carbon bisulfide [P63/mmc] / r²SCAN+rVV10 / enthalpy of formation 1.73 eV per atom
zinc telluride [Pnma], at 2 gigapascals / r²SCAN / largest Te–ligand distance in the first coordination shell 2.591 Å / volumetric strain -10.50 %
Ta6Nb6PdPt3 [R3] / PBEsol / DOS near E_F (about ±0.4 eV) 1.021 states/eV per atom
LuGa2Al4P7 [Imm2] / PBEsol / electron effective mass m* 2.09 m0
PbHfS3 [R3c] / PBEsol / orientationally averaged effective hole mass (harmonic average) 0.606 m0
Ba3Sr2ZnO6 [C2] / MACE-MPA-0+D3(BJ) (machine-learned potential) / K_0 70 GPa
Nb2Si3C5 [I-4m2], -3.6% biaxial strain in the (001) plane, other dimensions held / PBEsol / DOS near E_F (about ±0.2 eV) 0.252 states/eV per atom / strain energy E_s 48.51 meV/atom / average in-plane normal stress (+ tensile, − compressive) -19.56 GPa
InGaO3 [Cmc21], -1% biaxial strain in the (010) plane / LAK / orientationally averaged effective hole mass (harmonic average) 1.656 m0
ScNb3C2P2 [P3m1], +1% uniaxial strain along [1-100], other dimensions held / r²SCAN / nearest-neighbor distance averaged over all atoms 2.330 Å / min. Nb–1NN distance 2.234 Å / largest Nb–ligand distance in the first coordination shell 2.269 Å
Hf3CdC [Cmcm] / PET-OMat-S (machine-learned potential) / enthalpy of formation -0.46 eV per atom
C10H5FN2 [P-1], at 1.5 gigapascals / HSE06+D3(BJ) (remark: doubtful: the cell isn't fully relaxed) / calculated smallest valence-to-conduction band gap at the same k-point 3.095 eV
C6H12P2O8 [P-1] / MS1 (remark: doubtful: it includes the strain energy of another functional's geometry) / enthalpy of formation -0.63 eV per atom
GaAlBAs3 [Cm] / PBEsol / V/N 19.4 Å^3/atom
CsGaSe2 [Immm], at 8 gigapascals / HSE06 / calculated smallest valence-to-conduction band gap at the same k-point 3.115 eV / median energy of optical transitions 7.105 eV
TaMnNiRh [I-4m2], uniaxially strained by +1.5% along [001], zero transverse strain / PBEsol / net magnetic moment μ 0.00 Bohr magnetons per atom
BaTaO3 [Pm-3m] / PBEsol / V/N 13.5 Å^3/atom
moganite (silicon(IV) oxide) [C2/c], ε_[100] = -1.5%, uniaxial / HSE06 / calculated band gap 7.84 eV; vs lab value: unstrained SiO2 (amorphous): band gap 8.9 eV (approximate)
SrMnAl3 [Pm-3m] / PBEsol / Hill shear modulus 43.51 GPa / E_VRH 109.4 GPa / C11 214.0 GPa / C12 5.70 GPa / C44 22.01 GPa / frequency of the highest optical mode at Γ in the computed cell 460.5 1/cm
GaB4P5 [R3m], (0001) biaxial strain, ε = -1.5% / PET-OMat-S (machine-learned potential) / strain energy E_s 5.059 meV/atom / average in-plane normal stress (+ tensile, − compressive) -4.199 GPa
V2W2Mo3 [C2/m] / HSE06 / DOS near E_F (about ±0.2 eV) 0.379 states/eV per atom
C6H3F3 [C2/c], at 2 gigapascals / HSE06+D3 / cell parameter a 7.713 Å / b lattice parameter 10.64 Å / lattice parameter c 6.648 Å / mass per unit volume 1.884 g/cm3 / nearest-neighbor distance averaged over all atoms 1.209 Å / min. H–1NN distance 1.076 Å; vs lab value: C6H3F3 (C2/c): a = 7.424, b = 11.59, c = 7.047 Å (single crystal, 233 K, single-crystal X-ray diffraction, on the paper's own axes)
TiGaBr6 [R-3] / PBEsol / lowest zone-center optical phonon frequency (negative if imaginary) 52.36 1/cm
NbCo3 [I4/mmm] / PBEsol / calculated band gap 0.00 eV
La4Ni6Pt2SiGe7 [I-42m] / r²SCAN / enthalpy of formation -0.79 eV per atom
CoTaMo4 [Cmmm], in the TiTaMo4 lattice / r²SCAN / calculated band gap 0.00 eV
CsSnI2Br perovskite [P4/mmm] / r²SCAN / calculated band gap 0.45 eV; vs lab value: CsSnI2Br (phase not stated): optical gap 1.37 eV (Tauc plot)
PtPd2Zn6 [C2/m], -1.5% biaxial strain in the (001) plane / HISS / DOS near E_F (about ±0.2 eV) 0.205 states/eV per atom / strain energy E_s 2.881 meV/atom / average in-plane normal stress (+ tensile, − compressive) -1.471 GPa
SrCaSn4O10 [P1] / PBEsol / calculated smallest valence-to-conduction band gap at the same k-point 1.812 eV
Ni2GeSi [P21] / r²SCAN / cell parameter a 4.585 Å / b lattice parameter 4.524 Å / lattice parameter c 4.612 Å / mass per unit volume 7.575 g/cm3 / nearest-neighbor distance averaged over all atoms 2.357 Å / conventional unit cell angle β 91.35 deg
H6InGaN2F6 [Cm], (001) biaxial strain, ε = +2% / PBEsol / strain energy E_s 0.798 meV/atom / average in-plane normal stress (+ tensile, − compressive) 1.062 GPa
PdCu2Ag [P4/mmm] / r²SCAN / V/N 13.8 Å^3/atom
Ru7Mn3 [P3m1], in the Fe7Mn3 lattice / PBEsol / DOS near E_F (about ±0.2 eV) 0.728 states/eV per atom